Compound	Space group	Case	observed	Method	Result
orthorhombic NiAgCu3	Imm2	+3% biaxial strain in the (001) plane	-	EAM (force field)	lowest optical phonon at the zone centre (negative if imaginary) 82.84 cm⁻¹
α-SnS	Pnma	+2% uniaxial strain along [001]	unstrained SnS (Pnma): thermal conductivity = 2.42 W/(m K) (single crystal, 300 K, light flash and DSC)	DFT-r2SCAN	lowest optical phonon at the zone centre (negative if imaginary) 38.49 cm⁻¹; mean lattice thermal conductivity at 300 K 2.694 W/(m K); mean lattice thermal conductivity at 300 K with a single isotope of each element 2.773 W/(m K)
orthorhombic Cu5Ga	Cmmm	+2% biaxial strain in the (001) plane, other dimensions held	-	DFT-PBEsol	lowest optical phonon at the zone centre (negative if imaginary) 125.4 cm⁻¹
trigonal Lu2O2Te	P-3m1	+1% biaxial strain in the (10-10) plane, other dimensions held	-	DFT-HSE06	lowest optical phonon at the zone centre (negative if imaginary) 96.01 cm⁻¹
LaCu2GeSi	I4mm	-	-	SevenNet-l3i5 (machine-learned potential)	lowest optical phonon at the zone centre (negative if imaginary) 68.07 cm⁻¹
trigonal InGaPAs	P3m1	-	-	DFT-r2SCAN	lowest optical phonon at the zone centre (negative if imaginary) 56.89 cm⁻¹
rhombohedral Hg3ZnS3Te	R3m	-	-	Stillinger-Weber (force field)	lowest optical phonon at the zone centre (negative if imaginary) 66.80 cm⁻¹
Mg2CaI6	C2/m	-	-	PET-OMat-S+D3(BJ) (machine-learned potential)	lowest optical phonon at the zone centre (negative if imaginary) 37.43 cm⁻¹
rhombohedral Ga3Al3B2P8	R3m	-	-	PET-MAD-S 1.6 (machine-learned potential)	lowest optical phonon at the zone centre (negative if imaginary) 49.67 cm⁻¹; mean lattice thermal conductivity at 300 K 24.97 W/(m K); lattice thermal conductivity across the c axis at 300 K 30.06 W/(m K); lattice thermal conductivity along the c axis at 300 K 14.79 W/(m K); mean lattice thermal conductivity at 300 K with a single isotope of each element 25.72 W/(m K)
orthorhombic NbMoRuPt	Ama2	-	-	DFT-PBEsol	lowest optical phonon at the zone centre (negative if imaginary) 56.93 cm⁻¹
MgTaCu2	P4/mmm	on the lattice of MgTaRu2	-	DFT-PBEsol	lowest optical phonon at the zone centre (negative if imaginary) 138.7 cm⁻¹
trigonal InSiTe3	P-31m	-	-	rVV10	lowest optical phonon at the zone centre (negative if imaginary) 26.33 cm⁻¹